{"formula": "B2 MnZn", "sg": "Pm-3m", "xc": "PBEsol+DMFT at 600 K with a fixed double counting", "smaller of the magnetic-ion shares of the valence and conduction band edge states in DMFT, taken as 0 when no gap exists or a wide band sets it [%]": 0.00, "mean persistent Mn moment (DMFT) [μ_B]": 3.20}
{"formula": "GaPSe2S2", "sg": "P222", "case": "(001) surface plane", "xc": "r2SCAN meta-GGA", "surface energy per unit area [J/m2]": 0.03}
{"formula": "ordered In0.75Al0.25P", "sg": "I-42m", "case": "light: 638, lifetime: 1, gap: HSE06, bands: semilocal", "xc": "HSE06, with r²SCAN's spin-orbit correction", "calculated absorber band gap in the cell [eV]": 1.98, "expt.": "In0.75Al0.25P (alloy, P63mc): band gap 2.05 eV (nanostructure, 300 K, cathodoluminescence)"}
{"formula": "CsCrN2", "sg": "Fd-3m", "xc": "r²SCAN+DMFT at 600 K, paramagnetic", "mass renormalisation factor within DMFT": 1.22, "DMFT electronic specific heat coefficient per formula unit [mJ/(mol K²)]": 4.7, "instantaneous on-site magnetic moment m_inst (DMFT) [μ_B]": 1.772, "long-time μ_loc (DMFT) [μ_B]": 0.20, "band gap of the paramagnetic state from DMFT [eV]": 0.0}
{"formula": "LiIr3", "sg": "Imm2", "xc": "r2SCAN meta-GGA", "volume per atom [A^3/atom]": 13.6, "expt.": "volume 13.57 Å³/atom (diffraction)"}
{"formula": "Ag6VF12", "sg": "R-3", "case": "(0001) surface plane", "xc": "r2SCAN meta-GGA", "surface energy per unit area [J/m2]": 0.20}
{"formula": "GaGeAs", "sg": "Imm2", "xc": "AFQMC on cohesion (against r²SCAN+rVV10)", "ΔE_coh (AFQMC − DFT) [eV per atom]": -0.08}
{"formula": "chalcopyrite copper gallium diselenide", "sg": "I-42d", "xc": "r2SCAN meta-GGA", "E_f [eV per atom]": -0.57, "expt.": "formation enthalpy -316.6 kJ/mol"}